DFT results

PBE+U run on rhombohedral cobalt monoxide (CoO) (#160), -2% biaxial strain in the (0001) plane finished: largest atomic spin magnetic moment = 2.551 μ_B [measured: unstrained CoO (Fm-3m): ordered moment = 3.8 μB (for Co, bulk)]
PET-OMAD-S (machine-learned potential) run on trigonal W₃Ti₃Nb₂N₈ (#156), +3% biaxial strain in the (0001) plane, other dimensions held finished: strain-induced change in total energy = 36.20 meV atom⁻¹, mean in-plane stress σ_∥ (positive = tensile) = 18.15 GPa
PBE run on TiWCP (R3m) finished: D(E) averaged from about 0.2 eV below to about 0.2 eV above E_F = 0.519 states/eV per atom, average Fermi velocity = 3.938 10⁵ m/s
GFN1-xTB (tight binding) run on hexagonal MoSSe (#187), -0.8% uniaxial strain along [1-100] (remark: doubtful: it relaxed to a cell whose proportions differ from the given one's by over 8%; without LO-TO splitting) finished: highest optical phonon frequency at Γ = 392 cm-1 [measured: MoSSe (Janus 2H-type monolayer, P3m1): highest zone-centre phonon = 441 cm⁻¹ (monolayer, 298 K, Raman)]
PBEsol run on Ag3Cu3Sn2 (Pm), +3% biaxial strain in the (001) plane finished: longest Sn bond length in the first coordination shell = 3.075 Å, lattice strain perpendicular to the (001) planes = -2.369 %
r²SCAN run on rhombohedral TiBi₂PbO₆ (#146), +1% biaxial strain in the (0001) plane finished: reciprocal of the direction-averaged inverse hole effective mass = 0.860 m₀, strain-induced change in total energy = 1.962 meV atom⁻¹, mean in-plane stress σ_∥ (positive = tensile) = 2.214 GPa
PBE run on orthorhombic TiHfSiGe (#25) finished: longest Hf bond length in the first coordination shell = 3.191 Å
SCAN run on Pt2PdNiSi4 (Pm) finished: D(E) averaged from about 0.2 eV below to about 0.2 eV above E_F = 0.282 states/eV per atom
BLYP run on tetragonal Ga₃Ta₂ (#83) finished: D(E) averaged from about 0.2 eV below to about 0.2 eV above E_F = 0.509 states/eV per atom
rVV10 run on tetragonal Mn₃BN₃ (#123), on the lattice of Zn3BN3 finished: computed band gap E_g = 0.00 eV
PBE run on R8 germanium finished: a-axis lattice constant = 10.01 Å, c = 5.971 Å, crystal density = 5.582 g/cm^3, average nearest-neighbour interatomic distance = 2.511 Å, shortest Ge–X distance (X in the first shell) = 2.506 Å, longest Ge bond length in the first coordination shell = 2.561 Å [measured: Ge (Fd-3m): density = 5.36 g/cm³ (298 K)]
LDA run on rhombohedral SbInSeTe₂ (#160) finished: E_f = -0.26 eV/atom
PBEsol run on TaHfS₂Te₂, freestanding sheet finished: workfunction = 4.59 eV
rev-vdW-DF2 run on orthorhombic NbZrHfN₃ (#44), -0.8% biaxial strain in the (001) plane finished: D(E) averaged from about 0.2 eV below to about 0.2 eV above E_F = 0.298 states/eV per atom, strain-induced change in total energy = 2.299 meV atom⁻¹, mean in-plane stress σ_∥ (positive = tensile) = -4.319 GPa
LAK run on rhombohedral GeSiCSn (#160) finished: D(E) averaged from about 0.2 eV below to about 0.2 eV above E_F = 0.186 states/eV per atom
MACE-MPA-0 (machine-learned potential) run on hexagonal Ba₂CsPI₂ (#187), +3.38% shear strain between [0001] and [11-20] finished: strain-induced change in total energy = 1.376 meV atom⁻¹, shearing stress (τ) = 0.324 GPa